CsCl-type ZrCo / optB86b-vdW / spin moment of zirconium 0.04 Bohr magnetons / spin moment of cobalt 0.85 Bohr magnetons
braunite (Mn7SiO12) / r2SCAN0 / net spin moment 1.45 μ_B/atom
wulfenite (PbMoO4), r2SCAN-optimized structure / HISS / calculated Eg 4.20 eV
ErBiW2O9 (Pnma) / HSEsol / cell volume per atom 13.2 Å³/atom [measured: volume 13.79 Å³/atom (293 K, diffraction)]
tetragonal Cs2Hg6S7 (P4_2nm), using the r2SCAN-rVV10 relaxed structure / DFT-HSE06 / calculated Eg 1.55 eV [measured: band gap 1.64 eV (direct)]
LaV2Al20 (Fd-3m) / r2SCANh / net spin moment 0.02 μ_B/atom
KTaO3 (Pm-3m) / DFT-PBEsol (remark: without LO-TO splitting) / maximum zone-center phonon frequency (no LO-TO splitting) 527 cm⁻¹ [measured: highest zone-centre phonon 546 cm⁻¹ (single crystal, 300 K, hyper-Raman scattering)]
cubic Y2O3 (Ia-3) / DFT-HSE06 / cell volume per atom 14.8 Å³/atom [measured: volume 14.89 Å³/atom (diffraction)]
chalcopyrite LiGaTe2 (I-42d) / DFT-r2SCAN / enthalpy of formation -0.74 eV per atom
C15 YFe2 (Fd-3m) / PBE+D3 / enthalpy of formation -0.10 eV per atom
cubic Fe2MnGa (Fm-3m) / OFR2 / cell volume per atom 11.1 Å³/atom
tetragonal Na2ZnGe2Se6 (I4/mcm) / OFR2 / enthalpy of formation -0.65 eV per atom
perite PbBiO2Cl / vdW-DF-cx / cell volume per atom 19.3 Å³/atom [measured: volume 19.49 Å³/atom (diffraction)]
corundum-type Mg4Ta2O9 (P-3c1) / DFT-PBE / high-frequency dielectric constant 3.82
orthorhombic VOCl (Pmmn) / r2SCAN+D4 / cell length a 3.296 Å / unit-cell edge length b 3.748 Å / unit cell dimension c 7.993 Å [measured: a = 3.78, b = 3.3, c = 7.91 Å (orthorhombic layered oxyhalide (FeOCl type), on the paper's own axes)]
hexagonal BaMnO3 (P6_3mc), lattice parameters and atomic positions from r2SCAN+U / G₀W₀@r2SCAN / calculated lowest direct bandgap 4.18 eV
CsLaP4O12 (P21), on the r2SCAN structure / DFT-HSE06 / calculated lowest direct bandgap 7.18 eV
KNb3O8 (Cmcm) / HSEsol / enthalpy of formation -2.76 eV per atom
zinc-blende CdTe (F-43m) / PBEsol, at 300 K with vibrations, on the crystal relaxed again in that / cell volume per atom 34.4 Å³/atom [measured: volume 34.01 Å³/atom (diffraction)]
cubic BaTiO3 / DFT-PBE / enthalpy of formation -3.09 eV per atom [measured: BaTiO3 (P4mm): formation enthalpy -1659.8 kJ/mol (298 K)]
tetragonal NdAlGe (I4_1md) / PBE0 / cell volume per atom 22.1 Å³/atom
alpha-BiTaO4 / r2SCAN0 / low-frequency dielectric constant 51.5 [measured: BiTaO4 (phase not stated): static permittivity 43.5 (ceramic, microwave frequency)]
orthorhombic perovskite SrPbO3 / AM05 / calculated lowest direct bandgap 0.88 eV [measured: band gap 1.76 eV (optical)]
1T-FeI2 / DFT-r2SCAN / cell length a 4.069 Å / unit cell dimension c 7.056 Å [measured: a = 4.04, c = 6.74 Å (CdI2 type)]